Calculated properties

Calculations on SnWO5 (space group No. 6) (+1.2% strain applied along the [001] axis) with DFT (PBE) yield a strain energy E_s of 0.545 meV/atom and a uniaxial stress σ (positive in tension) of 0.998 GPa. With DFT (PBE), we obtain for NbMnAs5 (space group No. 62) a lattice constant a of 16.96 Å, a cell parameter along the b axis of 3.554 Å and a c lattice constant of 8.557 Å. With r2SCAN meta-GGA, we obtain for CoAl2 (space group P-3m1) a net spin moment of 0.28 Bohr magnetons per atom. Measurements on Fe (Im-3m) find an ordered moment of 2.2 μB (for Fe, by neutron scattering) and a plasma energy of 3.94 eV (from infrared Drude fit, optical). With DFT (PBEsol), we obtain for ferrite (iron) an electronic density of states near the Fermi level (within about 0.2 eV) of 0.964 states/eV per atom, a mean Fermi velocity ⟨v_F⟩ of 3.969 10⁵ m/s, a DOS spin polarization near E_F of 46.86 %, a highest spin magnetic moment among all atomic sites of 2.243 μ_B, a free-carrier plasma energy averaged over all directions of 6.654 eV and an orientation-averaged ρλ product of 5.449 10⁻¹⁶ Ω m². Calculations on GaAlP2 (space group No. 115) with DFT (PBE) yield a θ_D from elastic constants of 472.6 K. Calculations on AlB3N2As2 (space group P3m1) with SevenNet-0 (machine-learned potential) (remark: without LO-TO splitting) yield a highest Γ-point phonon frequency of 931 1/cm. Calculations on K3NaTe2O6 (space group No. 147) ((0001)-plane biaxial strain: -1.2%) with DFT (PBEsol) yield a directionally averaged hole effective mass (harmonic mean) of 1.965 m_0, a strain energy E_s of 1.569 meV/atom and a ⟨σ_∥⟩ (tension positive) of -1.043 GPa. With DFT (PBEsol), we obtain for TaNbN2 (space group No. 44) a D_calc of 11.76 g/cm^3, a mean distance to the closest neighbouring atom of 2.207 Å, a lattice constant a of 2.887 Å, a cell parameter along the b axis of 2.888 Å, a c lattice constant of 10.22 Å and a mean distance d_avg of the 6 nearest atoms from the N site of 2.219 Å. With SevenNet-l3i5 (machine-learned potential), we obtain for barium indium niobate (Ba2InNbO6) (space group No. 123) an E_form of -2.50 eV/atom. Calculations on Mg4SnSiO8 (space group No. 216) with optB88-vdW yield an electron band mass of 0.32 m_0. Calculations on K2TaNbO6 (space group No. 225) with HSE06 hybrid DFT yield a calculated smallest direct gap of 3.100 eV. Calculations on Ta2WGe3 (space group No. 63) with DFT-LDA yield an electronic density of states near the Fermi level (within about 0.4 eV) of 0.663 states/eV per atom. Calculations on InBN2 (space group No. 38) with DFT-LDA yield a V/N of 11.3 Å³ per atom. With DFT (PBE), we obtain for Mg2TiB6 (space group No. 12) an electronic density of states near the Fermi level (within about 0.2 eV) of 0.238 states/eV per atom. Calculations on Sc6InN7 (space group R-3m) with PET-OMAD-S (machine-learned potential) yield an E_form of -1.77 eV/atom. Calculations on Nb4AlN5 (space group No. 12) with r2SCAN meta-GGA yield an electronic density of states near the Fermi level (within about 0.2 eV) of 0.293 states/eV per atom. Calculations on a sheet of CrCl3 (on the lattice of CrBr3) with DFT-LDA yield a calculated VBM–CBM gap of 1.14 eV. Calculations on BiSbTe4 (space group No. 12) with DFT (PBE) yield a V/N of 34.3 Å³ per atom. Calculations on WMoO6 (space group No. 103) with DFT (PBE) yield a calculated VBM–CBM gap of 0.83 eV. Calculations on Mn3FeCu3O8 (space group P-1) with PBE+U yield a V/N of 11.3 Å³ per atom. With GW (G0W0@PBE), we obtain for GaScCl6 (space group No. 146) a calculated VBM–CBM gap of 5.81 eV. Calculations on Ti4ZnGeC2 (space group No. 187) ((10-10)-plane biaxial strain: -1%) with DFT (PBE) yield a V/N of 13.5 Å³ per atom. Calculations on ScGe2SbTe5 (space group No. 156) with rev-vdW-DF2 (remark: doubtful) yield an electron band mass of 0.26 m_0. Experiment gives YNbO4 (monoclinic fergusonite, C2/c) a band gap of 4.55 eV (powder, UV-vis diffuse reflectance). With DFT (PBEsol), we obtain for yttrium niobate (YNbO4) (space group No. 115) a calculated smallest direct gap of 2.112 eV. In experiments on LaIr5 (P6/mmm), the volume is 17.63 Å³/atom (diffraction). With LAK, we obtain for LaIr5 (space group P6/mmm) a V/N of 18.4 Å³ per atom. With r2SCAN meta-GGA, we obtain for Cs4Si3S3 (space group No. 42) an electronic density of states near the Fermi level (within about 0.2 eV) of 0.255 states/eV per atom. Calculations on TaSiC2 (space group P3m1) with MACE-MPA-0 (machine-learned potential) (remark: without LO-TO splitting) yield a highest Γ-point phonon frequency of 737 1/cm. With PET-OMat-S (machine-learned potential), we obtain for Sr2SbVO6 (space group P4/mmm) a K_0 of 146 GPa. With MACE-MPA-0 (machine-learned potential), we obtain for Cr3Co3Ge2 (space group P-6m2) a K_0 of 171 GPa. Calculations on MnTiN2 (space group P63/mmc) with SevenNet-l3i5 (machine-learned potential) (remark: not the ground state) yield a single-crystal elastic constant C44 of 63.90 GPa. Calculations on BiSbSe3 (space group No. 12) with PET-OMat-S+D3(BJ) (machine-learned potential) (remark: without LO-TO splitting) yield a highest Γ-point phonon frequency of 193 1/cm. With DFT (PBE), we obtain for SnZnO2 (space group No. 166) an E_form of -0.96 eV/atom.